We ran r²SCAN on NiCr2O4 (Fd-3m) (remark: in its own antiferromagnetic order) and found that its magnetization M is 0.00 μB per atom. Experimentally, it has a saturation moment per atom of 0.0457 μB (spinel).
When Nb₃Au (No. 223) is calculated with PBE0, the m_spin(Nb) is 0.18 μ_B.
We ran revPBE on Heusler Co₂FeSi and found that its average volume per atom is 11.3 Å³/atom.
When C11b moly disilicide is calculated with HSE06, the cell parameter a is 3.191 angstrom and the cell parameter along the c axis is 7.800 angstrom. When it is measured, a = 3.2, c = 7.8 Å (tetragonal).
When α-manganese monosulfide (No. 225) is calculated with B3LYP, the average volume per atom is 18.3 Å³/atom. In the lab, it shows a volume of 17.82 Å³/atom (diffraction).
We ran B3LYP on perovskite RbMnF3 (Pm-3m) and found that its m_spin(Mn) is 4.27 μ_B.
We ran rev-vdW-DF2 on CsMnBr3 (P63/mmc) and found that its shear modulus (isotropic average) is 8.20 GPa, its isotropic Young's modulus is 21.2 GPa, its isotropic Poisson ratio ν is 0.296, its elastic stiffness coefficient c11 is 31.8 GPa, its elastic stiffness coefficient c12 is 11.0 GPa and its elastic stiffness coefficient c13 is 7.3 GPa.
We ran vdW-DF2 on iron trigallide (No. 136) and found that its cell parameter a is 6.458 angstrom and its cell parameter along the c axis is 6.857 angstrom. Measurements on it find a = 6.263, c = 6.555 Å (diffraction).
When TiOBr (Pmmn) is calculated with RPBE (remark: it relaxed far from the starting structure), the m_spin(Ti) is 0.07 μ_B.
We ran BEEF-vdW on diamond cubic elemental silicon and found that its cell parameter a is 5.460 angstrom. As measured, it has a = 5.43 Å (298 K).
We ran r2SCANh on body-centered tetragonal niobium(IV) oxide (No. 88) and found that its calculated E_g^dir is 1.48 eV.
We ran LAK on Li₂In₂GeS₆ (No. 9) and found that its average volume per atom is 23.7 Å³/atom. As measured, Li2In2GeS6 (Cc) has a volume of 22.29 Å³/atom (296 K, diffraction).
We ran r2SCAN0 on Ni2Si (Pnma) and found that its cell parameter a is 5.041 angstrom, its unit-cell edge length b is 3.616 angstrom and its cell parameter along the c axis is 6.876 angstrom. In experiments on Ni2Si (Pnma), a = 5.007 Å (powder XRD at room temperature, on the paper's own axes).
When α-iron tetraphosphide is calculated with r2SCANh, the cell parameter a is 4.611 angstrom, the unit-cell edge length b is 13.602 angstrom, the cell parameter along the c axis is 6.983 angstrom and the β is 101.56 degrees.
When α-potassium hydrogen fluoride is calculated with rev-vdW-DF2, the ΔE_f is -2.36 eV atom⁻¹. Experiment gives it a formation enthalpy of -219.98 kcal/mol (298 K).
When braunite Mn₇SiO₁₂ is calculated with vdW-DF3-opt2, the ΔE_f is -1.96 eV atom⁻¹. Experiment gives it a formation enthalpy of -4261 kJ/mol (braunite, powder, 298.15 K, phase equilibrium with third-law analysis).
We ran RPBE on aluminium tungstate (No. 60) and found that its shear modulus (isotropic average) is 39.3 GPa, its isotropic Young's modulus is 99.1 GPa, its isotropic Poisson ratio ν is 0.261, its elastic stiffness coefficient c11 is 101 GPa, its elastic stiffness coefficient c12 is 33.6 GPa and its elastic stiffness coefficient c13 is 38.3 GPa.
We ran r2SCAN+D4 on calcite-type cadmium(II) carbonate and found that its bulk modulus B is 109 GPa. In the lab, CdCO3 (R-3c) shows a bulk modulus of 97 GPa.
We ran r²SCAN on sodium beta-alumina (NaAl₁₁O₁₇) and found that its cell parameter a is 5.592 angstrom and its cell parameter along the c axis is 22.574 angstrom. In experiments on it, a = 5.59, c = 22.53 Å (beta alumina, nominal formula, Na-rich in practice).
When cotunnite-type SrH2 (Pnma) is calculated with LAK, the cell parameter a is 6.405 angstrom, the unit-cell edge length b is 3.858 angstrom and the cell parameter along the c axis is 7.379 angstrom. Experiment gives SrH2 (Pnma) a = 6.382, b = 3.874, c = 7.322 Å (powder X-ray diffraction, on the paper's own axes).
When chalcopyrite ZGP is calculated with PBEsol, under hydrostatic pressure, the bulk modulus B is 83 GPa. In the lab, ZnGeP2 (I-42d) shows a bulk modulus of 79 GPa (energy-dispersive x-ray diffraction in a diamond anvil cell).
When CeMoO₄Cl (No. 7) is calculated with revPBE, the average volume per atom is 16.8 Å³/atom. Experiment gives it a volume of 15.71 Å³/atom (297 K, diffraction).
We ran HSE06 on CsYHgSe₃ (No. 63) and found that its cell parameter a is 4.275 angstrom, its unit-cell edge length b is 16.275 angstrom and its cell parameter along the c axis is 11.101 angstrom. When it is measured, a = 4.223, b = 15.839, c = 10.997 Å (153 K, diffraction, on the paper's own axes).
When Fe₂Ge₃ (No. 116) is calculated with RPBE, the magnetization M is 0.00 μB per atom.
When bixbyite scandium(III) oxide is calculated with revPBE, the elastic stiffness coefficient c33 is 255 GPa, the elastic stiffness coefficient c44 is 80.6 GPa and the elastic stiffness coefficient c66 is 80.6 GPa.
When spinel cadmium selenochromite is calculated with r2SCAN+rVV10, the cell parameter a is 10.761 angstrom. Experimentally, it has a = 10.755 Å (spinel).
We ran HSEsol on CsBa₂SnS₄Cl (No. 14) and found that its calculated electronic band gap is 3.77 eV. In the lab, CsBa2SnS4Cl (α, monoclinic) shows a band gap of 2.6 eV.
When La₅Si₃ (No. 140) is calculated with GGA-PBE, the magnetization M is 0.00 μB per atom.
When rock-salt NaCl (Fm-3m) is calculated with HSE06, the bulk modulus B is 25 GPa. When it is measured, the bulk modulus is 24.9 GPa (295 K, Voigt-Reuss-Hill average of measured elastic constants).
When CsCl-type ruthenium monoaluminide is calculated with revTPSS, the magnetization M is 0.00 μB per atom.
When Ba₂In₂Se₅ (No. 61) is calculated with HSE06+D3, the cell parameter a is 12.082 angstrom, the unit-cell edge length b is 13.491 angstrom and the cell parameter along the c axis is 12.966 angstrom. Experiment gives it a = 12.225, b = 13.657, c = 13.182 Å (diffraction, on the paper's own axes).
When B1 hafnium mononitride is calculated with BEEF-vdW, the longitudinal sound speed c_l is 5.88 km/s, the shear wave velocity is 3.33 km/s and the Debye temperature T_D is 478 K. As measured, HfN (Fm-3m) has a Debye temperature of 291 K (NaCl type, 298 K, diffraction, X-ray Debye-Waller factors).